Simulation summary

According to PBE0@PBE, a freestanding sheet of BiSbSe2Te [C2/m] (layer count 1) has a calculated energy band gap of 1.98 eV. As measured, bulk BiSbSe2Te (alloy, R-3m) has a band gap of 0.16 eV (300 K, onset of infrared transmittance). At the LDA level, thortveitite-type Cd2As2O7 [C2/m] (remark: doubtful: it includes the strain energy of another functional's geometry) shows a formation energy of -1.43 eV per atom. According to PET-OMat-S (machine-learned potential), a ThBi2(1 0 0) slab [P4/nmm] (film thickness 4.5 Å) has a specific surface energy of 0.63 J/m^2. At the SevenNet-0 (machine-learned potential) level, LiYGa4 [P-6m2] shows a formation energy of -0.49 eV per atom. At the PBEsol level, a Ga atom occupying a Ge lattice site (4-fold site) in Ge2SiN4 [R3m] (1 of 8 replaced) (remark: doubtful) shows a total spin magnetic moment of the cell of 0.193 Bohr magnetons and a maximum site-projected spin moment of 0.021 Bohr magnetons. At the LDA level, a freestanding sheet of ordered W0.5Mo0.5SSe [Pm] (layer count 1) shows a calculated energy band gap of 1.49 eV. As measured, W0.5Mo0.5SSe (alloy, P63/mmc) has an optical gap of 1.74 eV (nanostructure, UV-Vis absorbance). At the PBE level, a Ge atom occupying an Al lattice site (next to 3 Al) in ordered LaAl1.5In0.5 [Pmm2] (1 of 12 replaced) (remark: doubtful: it includes the strain energy of another functional's geometry) shows a substitution energy of -0.69 eV. At the AM05 level, a bcc Ta(0 0 1) slab (film thickness 21.3 Å) shows a DOS within ~0.2 eV of EF of 1.114 states/eV per atom.